DFT results

* delafossite CuNdO$_2$: PBE volume 17.2 A^3/atom [lab value: volume 16.99 Å³/atom (diffraction)]
* HfSSe, nanosheet, uniaxial strain ε$_{xx}$ = +1.6%, x ∥ shortest lattice vector: PBEsol reciprocal of the direction-averaged inverse hole effective mass 0.192 m₀, total energy per atom referenced to zero strain 2.160 meV per atom, 2D uniaxial stress σ (positive in tension) 1.158 N/m
* AlAs$_2$Ga$_2$Sb (space group Imm2), [100] axis strained uniaxially by +2.25%: PBEsol computed energy band gap 0.32 eV
* demicheleite-(Br) (bismuth thiobromide), (010)-plane biaxial strain: +1%: PBE+D3(BJ) volume 27.1 A^3/atom [lab value: unstrained BiSBr (Pnma): volume 26.00 Å³/atom (diffraction)]
* CuW (space group Cmmm), with the lattice vectors of WAg: PBEsol mean density of states in a window of roughly ±0.2 eV centred on E$_F$ 0.719 states/eV per atom, ⟨v$_F$⟩ 5.306 10⁵ m/s
* Ga$_2$N$_5$Sc$_2$Y (space group R3m): PBE effective mass of electrons 0.43 m₀
* MoSe$_4$Ti (space group P-6m2), under +1.5% shear between [0001] and [11-20]: PBE+D3(BJ) total energy per atom referenced to zero strain 0.189 meV per atom, shear stress σ$_s$ 0.196 GPa
* monoclinic tungsten diphosphide: PW91 mean density of states in a window of roughly ±0.2 eV centred on E$_F$ 0.274 states/eV per atom
* HfPt$_4$Si$_3$ (space group Pm): PBE mean density of states in a window of roughly ±0.2 eV centred on E$_F$ 0.357 states/eV per atom
* ScLaLuAlO6 (space group R3): r2SCAN effective mass of electrons 2.99 m₀
* BGaPSb (space group Pmm2): PBE E$_f$ 0.12 eV per atom
* stannite Cu$_2$GeHgS$_4$ (space group I-42m), +2.25% axial strain along [110] at fixed cross-section: mBJ computed energy band gap 0.48 eV [lab value: unstrained Cu2GeHgS4 (high-temperature orthorhombic, Pmn21): band gap 1.6 eV]